TaAl2C2 [C2/m], ordered C2/m structure by r2SCAN → volume 11.7 Å³ per atom
Al3As2Sb [P31m] by PET-OMat-S+D3(BJ) (machine-learned potential) → volume 24.8 Å³ per atom
LaAuCuGa2 [P4/nmm], +0.5% biaxial strain in the (001) plane by PBEsol → volume 19.0 Å³ per atom
ordered SnS0.75Se0.25 [Amm2], under 3 GPa by rev-vdW-DF2 → volume 23.2 Å³ per atom
Sn2Mn2Lu [I4/mmm], under biaxial strain of -1.5% in the (100) plane by HSE06 (remark: not the ground state) → volume 22.7 Å³ per atom
LaPdPb [P-6m2] by r2SCAN → volume 26.0 Å³ per atom
ReMoTe4 [P-6m2] by rev-vdW-DF2 → volume 25.5 Å³ per atom
Ni6Al5Si [Cmmm] by MACE-MPA-0 (machine-learned potential) → volume 11.8 Å³ per atom
TeSe2 [P41212] by HSE06 → volume 31.6 Å³ per atom
AuIrF6 [R-3] by LC-ωPBE → volume 16.8 Å³ per atom
Ag2As2SeS [Pc] by rev-vdW-DF2 → volume 21.2 Å³ per atom
RuFe3Cd4 [P4/mmm] by HSE06 (remark: doubtful: the cell isn't fully relaxed) → volume 17.1 Å³ per atom
C16H4F6P2Se2 [P-1] by HSE06+D3(BJ) → volume 12.8 Å³ per atom
ZnS (zinc monosulfide) [P63mc], under biaxial strain of +1% in the (0001) plane by Stillinger-Weber (force field) → volume 19.9 Å³ per atom; vs expt.: unstrained ZnS (10-layer polytype, P63mc): volume 19.76 Å³/atom (diffraction)
Ag2O (disilver oxide) [R-3m] by PET-MAD-S 1.6 (machine-learned potential) → volume 14.2 Å³ per atom; vs expt.: Ag2O (Pn-3m): volume 17.50 Å³/atom (diffraction)
BaMgNi5P2 [P4/mmm], +0.5% uniaxial strain along [110] by r2SCAN → volume 15.5 Å³ per atom